Computed values

According to HSE06@PBE, a neutral Zr vacancy in HfZrO4 (P-4m2) (24-atom cell) has a calculated widest gap in the density of states around E_F of 3.230 eV, a calculated HOMO-LUMO energy gap ΔE_HL of 1.588 eV, a total spin moment per cell of 4 Bohr magnetons and a largest local spin magnetic moment μ_spin of 0.408 Bohr magnetons.
According to PBE0@PBE, alpha-trisilicon tetranitride has a calculated widest gap in the density of states around E_F of 6.801 eV and a calculated HOMO-LUMO energy gap ΔE_HL of 6.801 eV. Measurements on it find an optical gap of 5.6 eV (powder, diffuse reflectance edge).
At the HSE06@PBE level, ordered Ge0.5Si2.5N4 (Pm) shows a calculated widest gap in the density of states around E_F of 5.613 eV and a calculated HOMO-LUMO energy gap ΔE_HL of 5.613 eV.
According to HSEsol, Cu2AlGaSe4 (I-4) has a calculated widest gap in the density of states around E_F of 1.493 eV and a calculated HOMO-LUMO energy gap ΔE_HL of 1.493 eV. In experiments on CuAl0.5Ga0.5Se2 (alloy), the band gap is 2.21 eV (single crystal, 10 K, from A exciton series, wavelength-modulated reflectivity).
At the PW91 level, a silicon-for-aluminum substitution in CuPt-ordered Ga0.5Al0.5As (R3m) (1 in 7) shows a calculated widest gap in the density of states around E_F of 0.973 eV and a calculated HOMO-LUMO energy gap ΔE_HL of 0.000 eV.
At the PBE0@PBE level, a neutral oxygen vacancy defect (site 3 of 5) in silicon(IV) oxide (C2) (24-atom cell) shows a calculated widest gap in the density of states around E_F of 7.065 eV and a calculated HOMO-LUMO energy gap ΔE_HL of 7.065 eV. As measured, undoped SiO2 (phase not stated) has a band gap of 9.0 eV (300 K).
At the PBE level, a neutral nitrogen vacancy defect (site 3 of 4) in ordered In0.25Ga0.25Al0.5N (Pm) (32-atom cell) shows a calculated widest gap in the density of states around E_F of 2.282 eV and a calculated HOMO-LUMO energy gap ΔE_HL of 0.000 eV.
According to PBE+D3(BJ), an indium-for-hafnium substitution (next to 6 S) in ordered HfS1.5Se0.5 (P3m1) (1 in 8) has a calculated widest gap in the density of states around E_F of 0.453 eV and a calculated HOMO-LUMO energy gap ΔE_HL of 0.000 eV.
At the HSE06 level, an aluminum-for-zinc substitution in InZnScO4 (R3m) (1 in 4) shows a calculated widest gap in the density of states around E_F of 3.330 eV and a calculated HOMO-LUMO energy gap ΔE_HL of 0.000 eV.
At the SCAN level, I substituting for S in a sheet of MoS2 (12.5% I) shows a calculated widest gap in the density of states around E_F of 1.127 eV and a calculated HOMO-LUMO energy gap ΔE_HL of 0.000 eV.
According to HSE06@PBE, As substituting for S in CdMgSSe (Pmm2) (1 in 8) has a calculated widest gap in the density of states around E_F of 1.032 eV, a calculated HOMO-LUMO energy gap ΔE_HL of 0.995 eV, a total spin moment per cell of 1 Bohr magnetons and a largest local spin magnetic moment μ_spin of 0.227 Bohr magnetons.
At the HSE06 level, a neutral native strontium interstitial in strontium difluoride (I4/mmm) (under -2.25% of biaxial strain in the (001) plane, 24-atom cell) shows a calculated widest gap in the density of states around E_F of 8.235 eV and a calculated HOMO-LUMO energy gap ΔE_HL of 0.946 eV.